{"compound": "triclinic In3Si3PTe8", "space_group": "No. 1", "system": "middle dopant pair", "method": "r2SCAN+D3(BJ)", "remark": "doubtful", "pair interaction energy E_int (negative values indicate attraction) [eV]": 0.083}
{"compound": "rhombohedral InGaSSe", "space_group": "No. 160", "method": "r2SCAN+D3(BJ)", "lattice parameter along the a axis [Å]": 3.798, "c-axis lattice parameter [Å]": 48.66}
{"compound": "tetragonal TaIrCoAl", "space_group": "No. 99", "system": "neutral aluminum-on-tantalum antisite, relative to the pure elements, supercell of 32 atoms", "method": "DFT-PBEsol", "formation energy E_f [eV]": 0.15}
{"compound": "cubic Nb3Ir", "space_group": "No. 223", "system": "bismuth incorporated on the iridium sublattice, 1 in every 8 substituted", "method": "r2SCAN+SOC", "substitution energy [eV]": 2.88}
{"compound": "ZnTe", "space_group": "P42/mnm", "system": "(100) surface, 11.1 Å film", "experiment": "ZnTe (zincblende, F-43m): electron affinity = 3.53 eV", "method": "r2SCAN+SOC", "electron affinity (EA) [eV]": 3.42}
{"compound": "beta-indium monoselenide", "experiment": "band gap = 1.34 eV (single crystal, 17 K, optical absorption edge)", "method": "HSE06@PBE", "theoretical minimum direct band gap [eV]": 1.069}
{"compound": "trigonal Ni5AuCu2In4", "space_group": "No. 156", "system": "zinc incorporated on the copper sublattice (next to 3 Au, 5 In and 6 Ni), 1 in every 6 substituted", "method": "DFT-PBEsol", "substitution energy [eV]": -0.17}
{"compound": "monoclinic Y2CrCo2Al", "space_group": "No. 12", "method": "PBEsol+SOC", "magnetic moment [μB/atom]": 0.35}
{"compound": "cubic RuPtZnAl", "space_group": "No. 216", "system": "neutral aluminum-on-ruthenium antisite, relative to the pure elements, supercell of 32 atoms", "method": "BEEF-vdW", "remark": "doubtful: it includes the strain energy of another functional's geometry", "formation energy E_f [eV]": 0.69}
{"compound": "orthorhombic Y3Sn7", "space_group": "No. 65", "method": "PET-OMAD-S (machine-learned potential)", "formation energy per atom [eV/atom]": -0.64}
{"compound": "hexagonal Cd3Y3Au2Ag", "space_group": "No. 189", "method": "DFT (LDA)", "remark": "doubtful: it includes the strain energy of another functional's geometry", "formation energy per atom [eV/atom]": -0.62}
{"compound": "triclinic Ga7HgP4As4", "space_group": "No. 1", "system": "distant dopant pair", "method": "MS1", "remark": "doubtful: it includes the strain energy of another functional's geometry", "pair interaction energy E_int (negative values indicate attraction) [eV]": -1.274}
{"compound": "monoclinic Zn2Ag3", "space_group": "No. 12", "method": "MACE-MPA-0 (machine-learned potential)", "cell volume per atom [A^3/atom]": 16.6}
{"compound": "Pd3PtSn8", "space_group": "Pm-3m", "method": "DFT-PBEsol", "highest zone-center phonon frequency of the computed cell [cm^-1]": 169.7, "enthalpy of mixing ΔH_mix from the Fm-3m end members PtSn2 and PdSn2 [meV per atom]": 2.735}
{"compound": "monoclinic InGa4AlSb6", "space_group": "No. 8", "system": "neutral antimony vacancy defect (site 4 of 4), relative to the pure elements, supercell of 36 atoms", "method": "r2SCAN+SOC", "remark": "doubtful: it includes the strain energy of another functional's geometry", "formation energy E_f [eV]": 2.91}
{"compound": "orthorhombic Ba2CaPd3O6", "space_group": "No. 69", "system": "copper incorporated on the palladium sublattice (site 2 of 2), 1 in every 6 substituted", "method": "GW (G0W0 from r2SCAN)", "theoretical largest energy gap near the Fermi level [eV]": 2.666, "theoretical HOMO-LUMO gap [eV]": 2.666}